Computed values

Q: What does DFT-r2SCAN give for D022-TiGa3?
A: The formation energy is -0.40 eV/atom.

Task: estimate the BEEF-vdW result for CsAuSn2 in Cmcm, #63 (compare: mixture).
Answer: E_f (BEEF-vdW) -0.314 eV/atom, Bayesian error estimate for the energy of formation (BEEF-vdW) 0.055 eV/atom, spread in the energy relative to the mixture of competing phases 27 meV atom⁻¹ and fraction of ensemble samples in which its formation from the competing phases is energetically favourable 37 %

Task: estimate the DFT-PBEsol result for Pb3ZnSnGe4O14 in C2.
Answer: total magnetic moment per atom 0.00 Bohr magnetons per atom

Task: estimate the DFT-r2SCAN result for ErNi2P2 in I4/mmm, #139 (remark: 4f moments left out).
Answer: total magnetic moment per atom 0.00 Bohr magnetons per atom

Task: estimate the r²SCAN+U result for Na3MoO4I in P4/nmm, #129.
Answer: total magnetic moment per atom 0.00 Bohr magnetons per atom

Task: estimate the drift-diffusion with HSE06 capture coefficients and PBE+U band edges corrected to HSE06 result for barium in a 400 nm film of Ga20In16N36 with a doping density of 1×10^17 cm^-3.
Answer: Voc 1.27 V and photovoltaic efficiency 9.57 %

Q: What does DFT-r2SCAN give for sodium yttrium oxide (NaYO2) in R-3m, #166?
A: The formation energy is -3.06 eV/atom.

As measured, AlTaO4 (C2/m) has a volume of 11.73 Å³/atom (diffraction).
Task: estimate the DFT-r2SCAN result for AlTaO4 in P2/c.
Answer: volume per atom 10.0 Å^3/atom